DFT results

Task: estimate the BEEF-vdW result for PuBr<sub>3</sub> (plutonium(III) bromide) in P6<sub>3</sub>/m.
Answer: total magnetic moment per atom 1.25 Bohr magnetons per atom

Q: What does r²SCAN+rVV10 give for Fe<sub>3</sub>Ni<sub>2</sub>Pt<sub>4</sub> in C2/m?
A: The total magnetic moment per atom is 1.40 Bohr magnetons per atom.

Q: What does DFT-PBEsol give for Bi<sub>3</sub>CoMn<sub>2</sub>S<sub>6</sub> in C2/m?
A: The total magnetic moment per atom is 0.34 Bohr magnetons per atom.

Task: estimate the DFT-PBEsol result for L12-ordered CrPt<sub>3</sub>.
Answer: total magnetic moment per atom 0.67 Bohr magnetons per atom
Experiment gives it a saturation moment per atom of 0.545 μB (Cu3Au type, 0 K, ordered state).

Task: estimate the hybrid DFT (HSE06) result for the (110) surface of Co3PtNi2 in C2/m (9.7 Å film).
Answer: total magnetic moment per atom 1.37 Bohr magnetons per atom

Q: What does DFT (r2SCAN) give for the (10-11) surface of ScVO3 in R-3 (8.5 Å film)?
A: The total magnetic moment per atom is 0.40 Bohr magnetons per atom.

Q: What does MS-B86bl give for a (110)-oriented slab of Al<sub>5</sub>Ni (t ≈ 8 Å, outermost Al atoms replaced with Co)?
A: The total magnetic moment per atom is 0.60 Bohr magnetons per atom.

Q: What does HSEsol give for a (100) film of CaCuP2 (about 10 Å thick (on the ordered crystal's own axes), with Y for the outermost Ca)?
A: The total magnetic moment per atom is 0.01 Bohr magnetons per atom.

Q: What does DFT-PBEsol give for As<sub>8</sub>CrReRh<sub>6</sub> in Cm?
A: The total magnetic moment per atom is 0.08 Bohr magnetons per atom.

Q: What does DFT-PBEsol give for the (1 0 0) face of Ge<sub>2</sub>MnPdSr in I-4m2 (6.4 Å thin film)?
A: The total magnetic moment per atom is 0.64 Bohr magnetons per atom.

Task: estimate the HSE03 result for CrNaSe<sub>2</sub> in R3m.
Answer: total magnetic moment per atom 0.75 Bohr magnetons per atom
Measurements on CrNaSe2 (R-3m) find a saturation moment per atom of 0.75 μB (single crystal, in a saturating field, 2 K, SQUID magnetometry).

Q: What does DFT (r2SCAN) give for Fe<sub>3</sub>MnPt in Fmm2 (remark: doubtful: the cells may differ in a second way, such as a distortion that only some of them made, so their differences needn't come from the stated change)?
A: The total magnetic moment per atom is 2.43 Bohr magnetons per atom.